First-principles data

When MnPtGa (P63/mmc) is measured, the saturation moment per atom is 1.1 μB (single crystal, 2 K, SQUID-VSM magnetometry). revTPSS gives hexagonal MnPtGa (P63/mmc) (remark: in its own antiferromagnetic order) a magnetic moment per atom of 0.0 μB/atom.

r2SCAN+rVV10 predicts that chromium difluoride (P2_1/c) has a magnetic moment per atom of 1.3 μB/atom.

RPBE predicts that Ni2TiAl (Fm-3m) has a magnetic moment per atom of 0.0 μB/atom.

vdW-DF-cx gives Ba2CuTeO6 (C2/m) (remark: in its own antiferromagnetic order) a magnetic moment per atom of 0.0 μB/atom.